First-principles data

* MnK$_5$O$_4$ in Pmn2$_1$: PBE+U formation enthalpy -1.57 eV atom⁻¹
* Al$_2$NiRu in P4/mmm, shear strain of +4.5% between the [100] and [001] directions: DFT (PBE) (remark: without LO-TO splitting) ω$_{max}$(Γ) 377 cm-1
* Sn$_2$CoAu in P3m1, biaxially strained by +1% in the (0001) plane: r2SCAN meta-GGA atomic volume 19.6 A^3/atom
* Cd2HgS2Te in P3m1: DFT (PBE) atomic volume 29.7 A^3/atom
* SnSi2CGe2 in Imm2: DFT (PBEsol) (remark: doubtful: the k-mesh, or the interpolation on it, may be too coarse) electronic density of states near the Fermi level (within about 0.2 eV) 0.237 states/eV per atom
* NbTiN$_2$ in P2/m: PET-OMat-S (machine-learned potential) VRH shear modulus G 119.3 GPa, Young's modulus E in the Hill approximation 312.0 GPa, Poisson's ratio from the Hill-averaged bulk and shear moduli 0.307, speed of sound (longitudinal, polycrystalline) 7.951 km/s, polycrystalline transverse sound velocity 4.195 km/s, Debye temperature from elastic wave velocities 641.1 K
* GaIn$_3$P$_3$Sb in Pm, -0.5% uniaxial deformation along [010]: DFT (PBEsol) longest P–neighbour distance in the first coordination sphere 2.647 Å, mean transverse strain ε$_{trans}$ 0.134 %
* rutile-type ruthenium dioxide, under 3 GPa: PET-OMat-S (machine-learned potential) atomic volume 10.5 A^3/atom [observed: RuO2 (P42/mnm) at ambient pressure: volume = 10.46 Å³/atom (diffraction)]
* vanadium nitride in Fm-3m, under 9 GPa: DFT (PBE) bulk modulus B$_0$ 355 GPa [observed: VN (Fm-3m): bulk modulus = 267.7 GPa (film, from elastic constants measured by line-focus acoustic microscopy)]
* hexagonal Ni2In in P63/mmc: revPBE formation enthalpy 0.03 eV atom⁻¹
* Sn$_2$Cu$_3$Ni$_3$ in P-6m2, shear strain of +1.5% between the [11-20] and [1-100] directions: DFT (PBEsol) electronic density of states near the Fermi level (within about 0.2 eV) 0.519 states/eV per atom, strain energy per atom 0.432 meV atom⁻¹, shear component of the stress tensor 0.708 GPa
* PbSrF4 in R-3m: DFT (PBEsol) VRH shear modulus G 28.70 GPa, Young's modulus E in the Hill approximation 76.40 GPa, C$_{11}$ 112.4 GPa, C$_{12}$ 55.71 GPa, C$_{13}$ 57.98 GPa
* TaSbO$_5$ in P2/m: DFT (PBE) effective mass of electrons 0.35 mₑ
* ordered Sn$_{0.5}$Si$_{0.5}$O$_2$ in Cmmm, biaxially strained by +0.75% in the (001) plane: rigid-ion Morse (force field) atomic volume 10.2 A^3/atom
* Hg$_2$SbCl in R3m: DFT (PBE) electronic density of states near the Fermi level (within about 0.2 eV) 0.189 states/eV per atom, mean carrier speed at the Fermi energy 3.358 10⁵ m/s
* SnSrS$_2$ in P2$_1$/c: DFT-LDA hole effective mass (harmonic mean over directions) 0.216 mₑ
* Mg4SeTe3 in R3m: TPSS (remark: doubtful: it includes the strain energy of another functional's geometry) formation enthalpy -1.01 eV atom⁻¹
* cubic SrTiO3 in Pm-3m, -0.8% uniaxial strain along [111]: DFT (PBEsol) (remark: doubtful) lowest optical phonon frequency at Γ (imaginary shown as negative) -64.08 cm-1
* potassium bifluoride in I4/mcm, -0.75% uniaxial deformation along [100]: DFT-LDA (remark: without LO-TO splitting) ω$_{max}$(Γ) 1758 cm-1 [observed: unstrained KHF2 (I4/mcm): highest zone-centre phonon = 1450 cm⁻¹ (infrared absorption between 90 and 293 K)]
* InGaSb2 in P3m1: DFT (PBEsol) lowest optical phonon frequency at Γ (imaginary shown as negative) 30.77 cm-1
* B$_2$NSb in P3m1, biaxially strained by +2% in the (0001) plane: DFT (PBE) atomic volume 12.6 A^3/atom
* Pb$_2$Ag$_5$O$_6$ in P-31m, -1.2% uniaxial deformation along [0001]: PET-OMat-S (machine-learned potential) strain energy per atom 0.813 meV atom⁻¹, uniaxial stress (tension positive) -1.357 GPa
* CdAu$_2$Ni$_2$Ge in P-6m2: PET-OMat-S (machine-learned potential) lowest optical phonon frequency at Γ (imaginary shown as negative) -75.48 cm-1
* Pt$_3$CoGe$_2$Si$_2$ in Pm: WC (remark: doubtful: it includes the strain energy of another functional's geometry) formation enthalpy -0.57 eV atom⁻¹
* arsenic pentafluoride in I4/m, biaxially strained by +1% in the (001) plane: LDA (VWN) calculated direct band gap 3.458 eV
* Hf$_4$ZnCdO$_{10}$ in Amm2: HSE06@PBE calculated direct band gap 5.307 eV
* Ga$_2$Co$_3$Fe$_3$C in P4mm: PET-OMat-S (machine-learned potential) atomic volume 11.1 A^3/atom
* Ru$_2$NbTi in Pmma: r2SCAN meta-GGA calculated VBM–CBM gap 0.00 eV
* FeTe in Fm-3m: rev-vdW-DF2 (remark: not the ground state) density 7.734 g/cc, avg. NN distance r$_{NN}$ 2.700 Å, a 5.401 Å, minimum distance from Fe to any other atom 2.700 Å [observed: FeTe (P4/nmm): density = 6.8 g/cm³]
* silica in Cc, shear strain of +3.6% between the [100] and [010] directions: DFT (PBEsol) avg. NN distance r$_{NN}$ 1.616 Å, shortest O–neighbor distance in the first coordination shell 1.611 Å, longest O–neighbour distance in the first coordination sphere 1.624 Å
* Zn3SSeTe in P3m1: MACE-MPA-0 (machine-learned potential) bulk modulus B$_0$ 51 GPa
* Ru$_2$Sc$_3$ in P6$_3$/m: r2SCAN meta-GGA atomic volume 19.7 A^3/atom